Computed values

compound  space group  case  lab value  theory  remark  top zone-centre optical mode [cm^-1]
orthorhombic scandium zinc rhodium oxide ScZnRhO4  #74  biaxial ε_∥ = +0.75%, (100) plane  -  DFT (r2SCAN)  without LO-TO splitting  643
monoclinic lead bromide PbBr3  #12  -  -  r²SCAN+rVV10  without LO-TO splitting  231
rocksaline MgMoN2  -  uniaxial [0001] strain of +2%  -  DFT (r2SCAN)  without LO-TO splitting  777
monoclinic Mg2Cd2HgSeTe4  #8  -3% biaxial strain parallel to (010), zero out-of-plane strain  -  hybrid DFT (HSE06)  without LO-TO splitting  306
trigonal Ti-V compound Ti2V  #164  -  -  PET-OMAD-S (machine-learned potential)  without LO-TO splitting  180
tetragonal lutetium molybdenum silicide LuMo2Si2  #139  -  -  DFT-PBEsol  without LO-TO splitting  488
trigonal In6P2AsSb3  #156  -  -  DFT-PBEsol  without LO-TO splitting  299
rhombohedral LaCl2Br  #166  -  -  PET-MAD-S 1.6+D3(BJ) (machine-learned potential)  without LO-TO splitting  268
CrB-type VB  -  -  -  DFT (r2SCAN)  without LO-TO splitting  790
K2InCl5  C2  -  -  DFT (r2SCAN)  without LO-TO splitting  295
monoclinic rubidium lanthanum iodide Rb3LaI6  #12  -  -  DFT (r2SCAN)  without LO-TO splitting  135
orthorhombic Cs2SnBrI3  #71  -  -  DFT-PBEsol  without LO-TO splitting  110
rhombohedral CdAlAsS  #160  using the CdGaAsS cell parameters  -  DFT-PBEsol  without LO-TO splitting  404
Li2TiTeO6  Fm-3m  -  -  DFT-PBEsol  without LO-TO splitting  921
orthorhombic Ta-V-Pt compound TaVPt6  #65  biaxial ε_∥ = +2.4%, (001) plane  -  hybrid DFT (HSE06)  without LO-TO splitting  209
orthorhombic CN  #58  uniaxial [010] strain of -1%  unstrained CN (Pbca): highest zone-centre phonon = 2340 cm⁻¹ (20 K, Raman spectroscopy)  B3LYP  without LO-TO splitting  1366